crystal	symmetry	system	lab value	theory	result
RbAlSiTe4	Ama2	-	-	DD-r2SCANH with spin-orbit coupling	DD-r2SCANH minimum direct gap minus fundamental gap 0.00 eV
rhombohedral NaYS2	R-3m	-	-	r2SCAN+rVV10	lowest optical phonon frequency 135 cm^-1; highest phonon frequency at Γ with the non-analytical term correction 337 cm^-1; vibrational frequency of sodium moving in phase with its own copies 162 cm^-1
orthorhombic SrNi5P3	Cmcm	-	-	DFT (r2SCAN)	magnetization M 0.00 μ_B/atom
trigonal SrCa8P	P-3m1	wavelength: 532, thickness: 10	-	PBEsol, for the best-conducting or the mean polarisation	lowest plasmon energy for the most conductive or the average polarisation 3.51 eV
cubic Cs2ScGaCl6	Fm-3m	-	-	r2SCAN+rVV10	volume per atom 30.2 A^3/atom
Na2CdO2	Pbcn	-	-	DFT (r2SCAN)	heat of formation -1.34 eV atom⁻¹
tetragonal Mo2CH	P4/mmm	-	-	DFT (r2SCAN)	magnetization M 0.00 μ_B/atom
orthorhombic Li5O(OH)3	Ama2	-	-	r2SCAN, harmonic	lowest zone-center optical phonon frequency from r2SCAN (imaginary modes shown as negative) 150 cm^-1; highest zone-centre mode frequency from r²SCAN, neglecting LO–TO splitting 3733 cm^-1; lowest r2SCAN phonon frequency at zone-boundary points q = G/2 (negative if imaginary) 86 cm^-1; largest imaginary phonon frequency (r2SCAN, given as negative, 0 if none) 0 cm^-1; highest r2SCAN phonon frequency 3735 cm^-1; centre of gravity of the r²SCAN vibrational density of states 722 cm^-1
orthorhombic Mo2CoB2	Immm	-	-	DFT (r2SCAN)	volume per atom 10.1 A^3/atom
orthorhombic TlTcO4	Pnma	-	-	r2SCAN+rVV10	crystallographic density D_x 5.94 g/cm³; decomposition energy (negative if stable) 13 meV atom⁻¹; E_coh per atom 4.86 eV atom⁻¹
K2Sn2O3	I213	-	K2Sn2O3 (rhombohedral, R-3m): density = 3.98 g/cm³	DFT (r2SCAN)	crystallographic density D_x 4.13 g/cm³; decomposition energy (negative if stable) -56 meV atom⁻¹; E_coh per atom 3.98 eV atom⁻¹
Li2TiSiO5	Pmn21	-	-	r2SCAN, of the electrons alone, at long wavelengths	refractive index n 1.827; optical anisotropy Δn 0.056
rhombohedral Ir3Te8	-	-	-	r2SCAN+rVV10	crystallographic density D_x 9.86 g/cm³; decomposition energy (negative if stable) 1 meV atom⁻¹; E_coh per atom 4.19 eV atom⁻¹; electronic density of states at the Fermi level N(E_F) 0.31 per eV per atom
trigonal LiMnAuTe2	P3m1	-	-	r2SCAN+rVV10	heat of formation -0.52 eV atom⁻¹
trigonal RbThTeF3	P3m1	-	-	DFT (r2SCAN)	heat of formation -3.30 eV atom⁻¹
HfBeB	Pmmm	-	-	r2SCAN+rVV10	crystallographic density D_x 9.79 g/cm³; E_coh per atom 6.26 eV atom⁻¹; electronic density of states at the Fermi level N(E_F) 0.37 per eV per atom
hexagonal LiHg2	P6/mmm	-	-	PBEsol with the coupling to phonons	linear specific heat coefficient 5.75 mJ/(mol K²)
tetragonal KGaTe2	I-42d	-	-	r2SCAN+rVV10	crystallographic density D_x 4.30 g/cm³; decomposition energy (negative if stable) 51 meV atom⁻¹; E_coh per atom 3.03 eV atom⁻¹
monoclinic NaBeF3	Cc	-	-	r2SCAN+rVV10	crystallographic density D_x 2.24 g/cm³; decomposition energy (negative if stable) 52 meV atom⁻¹; E_coh per atom 4.84 eV atom⁻¹
monoclinic KIO3	Pc	-	KIO3 (P1): volume = 17.78 Å³/atom (diffraction)	DFT (r2SCAN)	volume per atom 17.8 A^3/atom
monoclinic RbTa(PO4)2	C2/m	-	-	r2SCAN+rVV10	magnetization M 0.00 μ_B/atom
tetragonal ZrNbTc	I4mm	-	-	DFT (r2SCAN)	electron-phonon resistivity at 300 K 11.6 μΩ cm
rhombohedral CuZnTeI	R3m	-	-	r2SCAN with spin-orbit coupling	energy gap from the r2SCAN meta-GGA with spin-orbit interaction 1.37 eV
orthorhombic Pt2InSb	Pbcm	-	-	DFT (r2SCAN)	magnetization M 0.00 μ_B/atom